rhombohedral SnCdN₂ (R3m, rhombohedral) by DFT-LDA -> computed bandgap 0.00 eV
monoclinic Cd₅S₂Se₃ (C2/m, monoclinic), shear strain of +6.75% between the [100] and [010] directions by rSCAN (remark: doubtful) -> average DOS within approximately ±0.2 eV of the Fermi level 0.032 states/eV per atom
IrCu5 (C2/m) by DFT (PBEsol) -> average volume per atom 11.9 Å3/atom
CdI2-type MgI₂, biaxially strained by -1.2% in the (0001) plane by PBE+D3(BJ) -> hole effective mass mh* harmonically averaged over directions 0.694 m_0, E(ε) − E(0) 1.922 meV atom⁻¹, ⟨σ∥⟩ (tension positive) -0.760 GPa
hexagonal MoSSe (P6₃mc, hexagonal), (0001)-plane biaxial strain: +2.25%, cell clamped out of plane by PBE+D3(BJ) -> average nearest-neighbour interatomic distance 2.461 Å, shortest bond length from Mo to its first coordination sphere 2.422 Å, maximum first-shell Mo–neighbour separation r_max 2.540 Å
L10 CuNi, biaxially strained by +3% in the (100) plane by PET-OMAD-S (machine-learned potential) -> average volume per atom 11.2 Å3/atom
kappa-Al₂O₃, biaxially strained by -2% in the (001) plane by r2SCAN+D3(BJ)-ATM -> hole effective mass mh* harmonically averaged over directions 2.430 m_0, E(ε) − E(0) 10.84 meV atom⁻¹, ⟨σ∥⟩ (tension positive) -9.917 GPa
Mo₂WNbS₅Se₃, two-dimensional (2D) nanosheet by rSCAN -> average DOS within approximately ±0.2 eV of the Fermi level 0.308 states/eV per atom
trigonal YLuO₃ (P3m1, trigonal) by optB88-vdW (remark: doubtful) -> electron band mass 0.50 m_0
hexagonal MnTe (P6₃/mmc, hexagonal) by DFT-LDA (remark: without LO-TO splitting) -> ω_max(Γ) 224 cm-1 [observed: MnTe (F-43m): highest zone-centre phonon = 190 cm⁻¹ (film, 17 K, Raman scattering)]
trigonal Sn₂NbS₃Se₃ (P3m1, trigonal) by PBE+D3(BJ) -> average volume per atom 22.4 Å3/atom
cubic ScMg₄Ca (F4̄3m, cubic) by DFT (r2SCAN) -> ΔEf -0.03 eV atom⁻¹
HfOTe (P3m1) by DFT-LDA (remark: doubtful: it includes the strain energy of another functional's geometry) -> ΔEf -2.06 eV atom⁻¹
B1 CaS by DFT (PBEsol) -> average volume per atom 22.4 Å3/atom [observed: volume = 23.03 Å³/atom (diffraction)]
orthorhombic Sb₂GeO₅ (Cmc2₁, orthorhombic), shear strain of +2.25% between the [100] and [001] directions by HSE06@PBE -> computed bandgap 3.38 eV
tetragonal GeSi₃ (P4̄m2, tetragonal), biaxially strained by +2.4% in the (100) plane by PET-OMAD-S (machine-learned potential) -> average volume per atom 21.3 Å3/atom
Fe2CoNiB4 (Pm), -2% biaxial strain in the (001) plane by vdW-DF -> magnetic moment per atom 0.20 μB/atom
Bi₄PbSnTe₈, two-dimensional (2D) nanosheet by DFT (r2SCAN) (remark: doubtful) -> ionization potential (IP) 5.44 eV
tetragonal Hf₂BiNaO₆ (P4/mmm, tetragonal), external pressure of 5 GPa by PBE0@PBE -> computed lowest direct band-gap energy E_dir 4.894 eV
MnNbS4 (Amm2), +2.4% biaxial strain in the (100) plane by rev-vdW-DF2 -> cell parameter a 11.61 Å, lattice parameter b 3.371 Å, unit-cell parameter c 5.723 Å, mass density 4.095 g/cm^3, average nearest-neighbour interatomic distance 2.401 Å, shortest bond length from Nb to its first coordination sphere 2.473 Å
GaInS₂, two-dimensional (2D) nanosheet, uniaxial strain εyy = -1.5%, y in-plane and ⊥ shortest lattice vector by DFT (PBE) (remark: doubtful) -> conduction band minimum below the vacuum level 4.05 eV
Na2NiCl4 (I41/amd) by DFT (PBEsol) -> ΔEf -1.20 eV atom⁻¹
orthorhombic NbScSi (Fmmm, orthorhombic), shear strain of +0.75% between the [001] and [010] directions by DFT (PBEsol) -> computed bandgap 0.00 eV
monoclinic PbCu₂O₂ (C2/c, monoclinic), (001)-plane biaxial strain: -2.25%, cell clamped out of plane by DFT (PBE) (remark: doubtful) -> hole effective mass mh* harmonically averaged over directions 1.422 m_0